zinc blende CdTe was studied in DFT (PBEsol), where its unit cell dimension a equals 6.492 Å, its volumetric mass density equals 5.825 g/cm³, its average distance from each atom to its closest neighbor equals 2.811 Å, its shortest Cd nearest-neighbour distance equals 2.811 Å and its maximum distance from Cd to its first-shell neighbors equals 2.811 Å. In the lab, it shows a = 6.48 Å (β, cubic) and a density of 5.85 g/cm³ (polycrystal, hot-pressed).
Within DFT (PBEsol), MgSe₂Zn (R-3m) is found to have a unit cell dimension a of 3.794 Å, a c-axis length of 18.59 Å, a volumetric mass density of 5.325 g/cm³, an average distance from each atom to its closest neighbor of 2.664 Å, a shortest Mg nearest-neighbour distance of 2.721 Å and a maximum distance from Mg to its first-shell neighbors of 2.721 Å.
AlBGa₂N₄ (P-42m) was studied in DFT (PBEsol), where its unit cell dimension a equals 4.253 Å, its c-axis length equals 4.240 Å, its volumetric mass density equals 5.051 g/cm³, its average distance from each atom to its closest neighbor equals 1.741 Å, its shortest Al nearest-neighbour distance equals 1.886 Å and its maximum distance from Al to its first-shell neighbors equals 1.886 Å.
CaMg2Sb2 (P-3m1) (+1% biaxial strain in the (0001) plane) was studied in DFT (PBEsol), where its unit cell dimension a equals 4.690 Å, its c-axis length equals 7.410 Å, its volumetric mass density equals 3.908 g/cm³, its average distance from each atom to its closest neighbor equals 2.939 Å, its shortest Mg nearest-neighbour distance equals 2.863 Å and its maximum distance from Mg to its first-shell neighbors equals 2.908 Å. In the lab, unstrained CaMg2Sb2 (Al2CaSi2 type, P-3m1) shows a density of 3.95 g/cm³ (direct density measurement). In the lab, unstrained CaMg2Sb2 (CaAl2Si2 type, trigonal, P-3m1) shows a = 4.66, c = 7.58 Å (literature diffraction).
Within DFT (PBEsol), diamond cubic Si is found to have a unit cell dimension a of 5.436 Å, a volumetric mass density of 2.323 g/cm³, an average distance from each atom to its closest neighbor of 2.354 Å and an average nearest-neighbor distance around Si (CN = 4) of 2.354 Å. In experiments on Si (Fd-3m), a = 5.43 Å (face-centred cubic) and the density is 2329 kg/m³ (diamond cubic, 298 K).
IrRu (P-6m2) was studied in DFT (PBEsol), where its unit cell dimension a equals 2.707 Å, its c-axis length equals 4.320 Å, its volumetric mass density equals 17.77 g/cm³ and its average distance from each atom to its closest neighbor equals 2.666 Å.
rutile GeO2 (P42/mnm) (-0.5% biaxial strain in the (001) plane) was studied in DFT (PBEsol), where its unit cell dimension a equals 4.399 Å, its c-axis length equals 2.892 Å, its volumetric mass density equals 6.207 g/cm³, its average distance from each atom to its closest neighbor equals 1.884 Å, its shortest O nearest-neighbour distance equals 1.884 Å and its maximum distance from O to its first-shell neighbors equals 1.904 Å. Experiment gives unstrained GeO2 (rutile, P42/mnm) a = 4.39, c = 2.86 Å. Experiment gives unstrained GeO2 (tetragonal, P42/mnm) a density of 6.239 g/cm³ (298 K).
Within DFT (PBEsol), Ta (Im-3m) is found to have a unit cell dimension a of 3.280 Å, a volumetric mass density of 17.03 g/cm³, an average distance from each atom to its closest neighbor of 2.840 Å and an average nearest-neighbor distance around Ta (CN = 8) of 2.840 Å. Experiment gives it a = 3.303 Å (293 K, X-ray diffraction) and a density of 16.65 g/cm³ (initial density of shock-compression samples).
NaCl-type SSr was studied in DFT (PBEsol), where its unit cell dimension a equals 5.968 Å, its volumetric mass density equals 3.739 g/cm³, its average distance from each atom to its closest neighbor equals 2.984 Å, its shortest S nearest-neighbour distance equals 2.984 Å and its maximum distance from S to its first-shell neighbors equals 2.984 Å. Experiment gives SSr (Fm-3m) a = 6.02 Å and a density of 3.643 g/cm³.
Al₃Pt₂ (P-3m1) (-0.5% [0001] uniaxial strain) was studied in DFT (PBEsol), where its unit cell dimension a equals 4.209 Å, its c-axis length equals 5.161 Å, its volumetric mass density equals 9.880 g/cm³, its average distance from each atom to its closest neighbor equals 2.508 Å, its shortest Pt nearest-neighbour distance equals 2.491 Å and its maximum distance from Pt to its first-shell neighbors equals 2.962 Å. Measurements on unstrained Al3Pt2 (Ni2Al3 type, P-3m1) find a = 4.207, c = 5.173 Å (powder XRD with LaB6 standard). Measurements on unstrained Al3Pt2 (phase not stated) find a density of 9.862 g/cm³ (phase stable below 1794 K, X-ray).
Within DFT (PBEsol), 2H-LiNbS₂ (P6₃/mmc) (-0.5% [0001] uniaxial strain) is found to have a unit cell dimension a of 3.333 Å, a c-axis length of 12.79 Å, a volumetric mass density of 4.427 g/cm³, an average distance from each atom to its closest neighbor of 2.489 Å, a shortest Nb nearest-neighbour distance of 2.477 Å and a maximum distance from Nb to its first-shell neighbors of 2.477 Å. When unstrained LiNbS2 (P63/mmc) is measured, a = 3.331, c = 12.9 Å (diffraction).
GeN₂Zn (R-3m) (-1.2% biaxial strain parallel to (0001)) was studied in DFT (PBEsol), where its unit cell dimension a equals 2.919 Å, its c-axis length equals 15.14 Å, its volumetric mass density equals 7.405 g/cm³, its average distance from each atom to its closest neighbor equals 2.063 Å, its shortest Ge nearest-neighbour distance equals 2.017 Å and its maximum distance from Ge to its first-shell neighbors equals 2.017 Å.